DFT results

ScGe2SbTe5 [P3m1] by LDA (remark: doubtful: it includes the strain energy of another functional's geometry) → energy of formation -0.39 eV/atom
HfNbTi2O8 [Pm] by MACE-MPA-0 (machine-learned potential) → energy of formation -3.16 eV/atom
perovskite HoCrO3 by PBE+U → energy of formation -3.23 eV/atom
K4PtPdF12 [R-3m] by PET-MAD-S 1.6 (machine-learned potential) → energy of formation -2.37 eV/atom
Ti3MoS8 [P-6m2] by LDA (remark: doubtful: it includes the strain energy of another functional's geometry) → energy of formation -1.25 eV/atom
GdBi2O4Br [P4/mmm] by GGA-PBE → energy of formation -1.99 eV/atom
NaInF4 [R-3m] by revPBE (remark: doubtful: it includes the strain energy of another functional's geometry) → energy of formation -2.46 eV/atom
Ga2PAs [F-43m] by LDA (remark: doubtful: it includes the strain energy of another functional's geometry) → energy of formation -0.34 eV/atom
orthorhombic PbZrO3 by GGA-PBEsol → energy of formation -2.56 eV/atom
TiWAl4 [Amm2] by r²SCAN (remark: doubtful: it includes the strain energy of another functional's geometry) → energy of formation -0.26 eV/atom
Hf3VO8 [C2/m] by WC → energy of formation -3.38 eV/atom
Cd7Sn [P4/mmm] by GGA-PBEsol → energy of formation 0.03 eV/atom
MoGeSi [I4mm] by rVV10 → energy of formation -0.16 eV/atom
CsKMgSe2 [P-4m2] by LDA → energy of formation -0.89 eV/atom
AuAg2Ga2 [Aea2] by GGA-PBEsol → energy of formation -0.01 eV/atom
β-Si3N4, relaxed from P63/m by PET-OMat-S+D3(BJ) (machine-learned potential) → energy of formation -1.28 eV/atom; vs measured: formation enthalpy = -828 kJ/mol (powder, 298.15 K, fluorine combustion calorimetry)
Ga8Se7S [P3m1] by optB86b-vdW (remark: doubtful: it includes the strain energy of another functional's geometry) → energy of formation -0.58 eV/atom
MgCdAlGa3S8 [R3m] by PBE+D3(BJ) (remark: doubtful: it includes the strain energy of another functional's geometry) → energy of formation -0.92 eV/atom
SnSi3C2Ge2 [Pm] by PET-OMAD-S (machine-learned potential) → energy of formation 0.19 eV/atom
ScAlN2 [Fd-3m] by LDA (remark: doubtful: it includes the strain energy of another functional's geometry) → energy of formation -1.96 eV/atom
CaTiO3 [Amm2] by WC (remark: doubtful: it includes the strain energy of another functional's geometry) → energy of formation -3.20 eV/atom; vs measured: CaTiO3 (Pnma): formation enthalpy = -1660.6 kJ/mol (298 K)
NbCoCu [Imma] by r2SCAN+rVV10 (remark: doubtful: it includes the strain energy of another functional's geometry) → energy of formation 0.02 eV/atom
Co2GeSi [P21] by GGA-PBEsol → energy of formation -0.50 eV/atom
Ni4AgCuSn2 [P4/mmm] by GGA-PBEsol → energy of formation -0.14 eV/atom
SrScGa8 [C2/m] by SCAN (remark: doubtful: it includes the strain energy of another functional's geometry) → energy of formation -0.37 eV/atom
AgAs2 [I4/mcm] by MACE-MPA-0 (machine-learned potential) → energy of formation 0.28 eV/atom
PbZnSSe [Pmm2] by PET-OMat-S (machine-learned potential) → energy of formation -0.48 eV/atom
PtPd [Fd-3m] by PET-MAD-S 1.6 (machine-learned potential) → energy of formation -0.07 eV/atom
Ta4VN5 [P-6m2] by GGA-PBEsol → energy of formation -1.33 eV/atom
TiNbWN3 [Imm2] by GGA-PBE → energy of formation -0.88 eV/atom
La2YLuO6 [P3m1] by GGA-PBE → energy of formation -3.48 eV/atom
FeGeSiO6 [P2] by GGA-PBEsol (remark: doubtful: it includes the strain energy of another functional's geometry) → energy of formation -1.64 eV/atom